{"formula": "CsCuF6", "sg": "R-3", "case": "+0.5% biaxial strain in the (10-10) plane", "xc": "AM05", "average electron effective mass [m0]": 3.64}
{"formula": "HfCoIn5", "sg": "P4/mmm", "xc": "PBEsol+DMFT", "long-time d-shell moment in the paramagnet (maximum over sites) [μ_B]": 0.127, "largest instantaneous d-shell moment m_inst [μ_B]": 1.367, "quasiparticle mass renormalisation": 1.160}
{"formula": "Sc4SiPS2", "sg": "Cmme", "xc": "optB88-vdW", "remark": "doubtful: it includes the strain energy of another functional's geometry", "E_f [eV per atom]": -1.74}
{"formula": "NiAl2Cu3", "sg": "Pmmm", "xc": "HSE06 hybrid DFT", "DOS within ~0.2 eV of EF [states/eV per atom]": 0.229}
{"formula": "scandium iodide", "sg": "P6_3/m", "xc": "PBEsol+U", "atomic volume [Å3/atom]": 40.6}
{"formula": "thiourea (CH4N2S)", "sg": "Pnma", "xc": "rVV10", "average electron effective mass [m0]": 1.52}
{"formula": "magnesium hafnate", "sg": "P4mm", "xc": "rev-vdW-DF2", "E_f [eV per atom]": -3.07}
{"formula": "URu4B", "sg": "P6/mmm", "xc": "DFT (PBEsol)", "magnetization M [μ_B/atom]": 0.15}
{"formula": "sodium bismuth sulfide", "sg": "P4/mmm", "xc": "PET-OMAD-S (machine-learned potential)", "energy difference ΔE with respect to the R-3m phase [meV/atom]": 87.28}
{"formula": "Ti2ZnO", "sg": "Cmcm", "xc": "HSE06 hybrid DFT", "calculated bandgap energy [eV]": 0.00}
{"formula": "CZTS", "sg": "Aem2", "xc": "r2SCAN meta-GGA", "E_f [eV per atom]": -0.50, "measured": "Cu2ZnSnS4 (I-4): formation enthalpy -468 kJ/mol, or -0.606 eV per atom (at 298 K, by reaction calorimetry from simple sulphides)"}
{"formula": "Ca3NdPd4", "sg": "P4/mmm", "xc": "r2SCAN meta-GGA", "DOS within ~0.2 eV of EF [states/eV per atom]": 0.629, "spin polarization near EF [%]": 51.65, "highest spin moment of any atom [μ_B]": 2.878}
{"formula": "Ca3Fe2O5F2", "sg": "I4/mmm", "xc": "PBEsol+DMFT", "long-time d-shell moment in the paramagnet (maximum over sites) [μ_B]": 4.607, "largest instantaneous d-shell moment m_inst [μ_B]": 4.641}
{"formula": "Al5Sb3Te3", "sg": "Pmm2", "case": "(001) plane strained biaxially by +1%", "xc": "TASK", "calculated bandgap energy [eV]": 1.96}
{"formula": "NaYSSe", "sg": "R3m", "case": "+1.5% shear strain between [0001] and [1-100]", "xc": "DFT-LDA", "median optical excitation energy [eV]": 5.378}
{"formula": "Cs2LiVI6", "sg": "P-3m1", "case": "+3% [0001] uniaxial strain", "xc": "WC", "magnetization M [μ_B/atom]": 0.20}